First-principles data

## Li₄YTaO₆ (C2, monoclinic)
PBE results
volume: 10.5 Å³ per atom

## Rb₂KAsF₆ (Fm-3m, cubic), strained +2.25% in shear between [001] and [110]
r²SCAN results
remark: doubtful
mean electron mass: 1.28 electron masses

## Cu2CdSnO4 (C2/m), -3.6% biaxial strain in the (100) plane
PBEsol results
volume: 13.2 Å³ per atom

## Y₄HfZrO₁₀ (Amm2, orthorhombic), +1.5% equibiaxial strain in (100)
PBE results
mean electron mass: 0.54 electron masses

## lanthanum scandate (LaScO₃) (P3m1, trigonal)
PBEsol results
lowest optical phonon at the zone centre (negative if imaginary): 133.7 cm⁻¹
mean electronic relative permittivity: 5.080
long-wavelength refractive index (mean over directions): 2.254
birefringence (extraordinary less ordinary index): -0.053
experiment: LaScO3 (Pnma): refractive index = 2.11 (film, ellipsometry at 400 nm)

## NaLi₃H₄ (Pmmm, orthorhombic), -0.75% equibiaxial strain in (100)
LDA results
hole mass (harmonic mean over directions): 0.608 m_e

## Mg₂Cd₄Se₃Te₃ (P3m1, trigonal)
PBEsol results
energy of formation: -0.63 eV per atom

## SnGe5Si2 (R3m), -0.75% biaxial strain in the (0001) plane
GFN1-xTB (tight binding) results
volume: 24.4 Å³ per atom